{"formula": "Rh2Mg2O5", "sg": "Cmcm", "xc": "DFT-r2SCAN", "volume [Å³ per atom]": 9.9}
{"formula": "CuTe", "sg": "P-3m1", "case": "no spin", "expt.": "CuTe (Pmmn): formation enthalpy -0.122 eV per atom (give or take 0.016, at 298 K, from the electromotive force of cells)", "xc": "r2SCAN+rVV10", "formation energy [eV per atom]": -0.07}
{"formula": "SiAs2Se7", "sg": "P1", "xc": "r2SCAN+rVV10", "net magnetic moment [μB per atom]": 0.00}
{"formula": "UBi2O6", "sg": "Pca2_1", "xc": "DFT-HSE06", "computed band gap [eV]": 3.44}
{"formula": "CoLa2SrO6", "sg": "Pna2_1", "xc": "r2SCAN+U", "remark": "the magnetic order is undecided", "net magnetic moment [μB per atom]": 0.50}
{"formula": "ScFeZn2O5", "sg": "P6_3/mmc", "xc": "r2SCAN+U", "formation energy [eV per atom]": -2.29}
{"formula": "BaAg6K4F24", "sg": "I4", "xc": "DFT-r2SCAN", "volume [Å³ per atom]": 17.4}
{"formula": "TiCeGe2", "sg": "Pbcm", "xc": "DFT-r2SCAN", "largest atomic moment [μB]": 1.08, "magnetisation [T]": 0.00, "size of the spin polarisation at Fermi level [%]": 0.00, "lead of parallel spins over the best other order [meV per magnetic atom]": -9}
{"formula": "Pr2Cd6O10", "sg": "C2/m", "xc": "DFT-r2SCAN", "formation energy [eV per atom]": -1.80}
{"formula": "PdIn2GeTe5", "sg": "P21/m", "xc": "r2SCAN+rVV10", "formation energy [eV per atom]": -0.33}
{"formula": "PtO", "sg": "Pnma", "xc": "DFT-r2SCAN", "net magnetic moment [μB per atom]": 0.00}
{"formula": "α-Bi2Rh", "case": "(010)-oriented surface", "xc": "r2SCAN+rVV10", "work function [eV]": 4.37}
{"formula": "HgK4P2", "sg": "R-3m", "expt.": "volume 35.78 Å³/atom (diffraction)", "xc": "r2SCAN+rVV10", "volume [Å³ per atom]": 34.9}
{"formula": "Al3LuO6", "sg": "Pbca", "xc": "DFT-r2SCAN", "net magnetic moment [μB per atom]": 0.00}
{"formula": "Au4MnSc", "sg": "P4/mmm", "xc": "DFT-r2SCAN", "net magnetic moment [μB per atom]": 0.00}
{"formula": "VIrBi2Te6", "sg": "P2_1/c", "xc": "r2SCAN+rVV10", "largest atomic moment [μB]": 2.06, "magnetisation [T]": 0.00, "lead of parallel spins over the best other order [meV per magnetic atom]": -11}
{"formula": "CoP2", "sg": "P2_1/c", "xc": "DFT-r2SCAN", "volume [Å³ per atom]": 12.9}
{"formula": "GaCuO3", "sg": "P2_1/m", "xc": "DFT-r2SCAN", "net magnetic moment [μB per atom]": 0.00}
{"formula": "rock-salt BaSe", "expt.": "bulk modulus 41.5 GPa", "xc": "DFT-r2SCAN", "bulk modulus [GPa]": 39}
{"formula": "marshite (CuI)", "case": "compare: mixture", "xc": "RPBE against the same mixture relaxed again", "energy in RPBE above the mixture of its competing phases [meV per atom]": 30}
{"formula": "Ru3Pt3Ga", "sg": "P4/nmm", "xc": "DFT-r2SCAN", "formation energy [eV per atom]": -0.13}
{"formula": "SnHgSr", "sg": "F-43m", "xc": "r2SCAN+rVV10", "shear modulus [GPa]": 20, "Young's modulus [GPa]": 53}
{"formula": "Mn3K2F9", "sg": "Cmmm", "xc": "r2SCAN+U", "density [g/cm³]": 3.37, "energy above competing phases [meV/atom]": 5, "states at Fermi level [per eV per atom]": 0.15}
{"formula": "TiInFeCdO6", "sg": "Pmn2_1", "xc": "r2SCAN+U", "formation energy [eV per atom]": -2.08}